DFT results

Formula  Space group  System  lab value  Method  Bulk elastic modulus [GPa]
anti-NiAs-type niobium mononitride  -  -  NbN (hexagonal epsilon, P63/mmc): bulk modulus = 373 GPa (ceramic, 300 K, ultrasonic measurements)  PBEsol  342
L10 TiGa  -  -  -  PBEsol  128
CoCuAl2  Fm-3m, cubic  -  -  PET-OMat-S (machine-learned potential)  145
TaV3  Fm-3m, cubic  -  -  PET-OMAD-S (machine-learned potential)  165
chalcopyrite CuAlSe2  I-42d  -  bulk modulus = 84 GPa (chalcopyrite)  PET-OMAD-S (machine-learned potential)  70
B19 WIr  -  -  -  PET-OMAD-S (machine-learned potential)  333
ordered Hg0.5Zn0.5Te  P-4m2, tetragonal  -  -  PBEsol  46
ZrCu2Zn  Fm-3m, cubic  -  -  PBEsol  138
AlRhCu6  P-6m2  -  -  MACE-MPA-0 (machine-learned potential)  143
HfSiC2  P3m1, trigonal  -  -  PBE  163
cubic cadmium selenide  F-43m, cubic  under 4 GPa  CdSe (wurtzite, P63mc) at ambient pressure: bulk modulus = 53 GPa  PBEsol  70
MoRuRhAl  P4mm, tetragonal  -  -  PBEsol  254
β-HgS  F-43m  -  HgS (phase not stated): bulk modulus = 68.6 GPa  PBEsol  60
Sr3MgO4  Pm-3m  -  -  r²SCAN  102
TiVC2  P-4m2, tetragonal  -  -  PET-MAD-S 1.6 (machine-learned potential)  199
GaAlP2  P3m1  +1% biaxial strain in the (0001) plane  -  PBEsol  80